DFT results

## HgLi₂SiS₃Se (Cm, no. 8)
HSE06 results
theoretical E_g (direct): 2.873 eV

## wurtzite BP, uniaxial strain ∥ [112̄0]: +1.6%
WC results
theoretical E_g (direct): 2.521 eV
expt.: BP (F-43m): smallest direct gap 4.25 eV (film, photo- and electroreflectance)

## InSe (C2/m)
r2SCAN+D3(BJ) results
theoretical E_g (direct): 1.120 eV
expt.: InSe (rhombohedral, R3m): smallest direct gap 1.35 eV

## ZnBeTe₂ (R3m, no. 160), +2.4% biaxial strain parallel to (0001), zero out-of-plane strain
r2SCAN0 results
theoretical E_g (direct): 3.735 eV

## TlKRb₂Cl₄ (P2/m, no. 10)
r2SCAN+SOC results
theoretical E_g (direct): 4.293 eV

## Sn₂ZnBeAs₄ (I4̄2m, no. 121)
PBEsol results
remark: doubtful: the gap is so narrow that the bands may be crossed or inverted
theoretical E_g (direct): 0.221 eV

## MgSrS₂O₈ (R3̄, no. 148)
PBE0+SOC results
theoretical E_g (direct): 9.012 eV

## KLiBe2As2 (P-3m1)
HSE12s results
theoretical E_g (direct): 2.268 eV

## Ag₂PbSe₂ (P3̄m1, no. 164)
PBEsol results
remark: doubtful: the gap is so narrow that the bands may be crossed or inverted
theoretical E_g (direct): 0.254 eV

## TlYSSe (P6̄m2, no. 187)
r²SCAN results
theoretical E_g (direct): 2.724 eV

## ordered Ba₀.₅Sr₀.₅Te (P4/mmm, no. 123), uniaxial strain ∥ [001]: -2%
M06 results
theoretical E_g (direct): 2.989 eV

## ordered CuAlS₁.₅Te₀.₅ (C2, no. 5), (100) in-plane biaxial strain of +1.5%
mBJ results
theoretical E_g (direct): 1.824 eV

## InAlN2 (R3m), -1.6% biaxial strain in the (10-10) plane
WC results
theoretical E_g (direct): 0.786 eV
expt.: Al0.5In0.5N (alloy, wurtzite, P63mc): optical gap 2.56 eV (film, sputtered on sapphire, degenerate n-type 10^20-10^21 cm-3, Burstein-Moss shifted)

## Ga2NP (Pmn21)
HISS results
theoretical E_g (direct): 0.789 eV

## Zn₄Hg₃Se₇ (R3, no. 146), in the Cd₃Zn₄Se₇ lattice
DD-PBE0 results
theoretical E_g (direct): 0.916 eV

## ordered Ba₀.₅Sr₀.₅CaOS (P3m1, no. 156)
LDA results
theoretical E_g (direct): 3.168 eV

## Sr₆S₅ (C2/m, no. 12)
LDA results
remark: doubtful: the gap is so narrow that the bands may be crossed or inverted
theoretical E_g (direct): 0.089 eV

## BiAgSrBa (F4̄3m, no. 216), (111) in-plane biaxial strain of +1.5%
GW (G₀W₀@r2SCAN) results
theoretical E_g (direct): 0.754 eV

## FrBrCl (C2/m, no. 12), pressurized to 4 GPa
PBEsol results
theoretical E_g (direct): 2.381 eV

## MgZnS2 (P3m1), at 8 GPa
HSE06 results
theoretical E_g (direct): 3.995 eV

## rhombohedral NbKO₃, uniaxial strain ∥ [11̄00]: +0.75%
HSE06 results
remark: doubtful: the cells may differ in a second way, such as a distortion that only some of them made, so their differences needn't come from the stated change
theoretical E_g (direct): 4.613 eV

## InAl2N3 (P3m1), +2% uniaxial strain along [0001]
HSE06 results
theoretical E_g (direct): 2.115 eV

## Mg₆NPBi₂ (Fm3̄m, no. 225)
HSE06 results
theoretical E_g (direct): 0.991 eV

## orthorhombic ScLaO₃, (001) in-plane biaxial strain of -0.8%
HSE06 results
theoretical E_g (direct): 5.837 eV
E_strained − E_unstrained: 1.505 meV/atom
mean in-plane normal stress in the tension-positive convention: -2.293 GPa
expt.: unstrained ScLaO3 (Pnma): band gap 6.0 eV (onset of optical conductivity)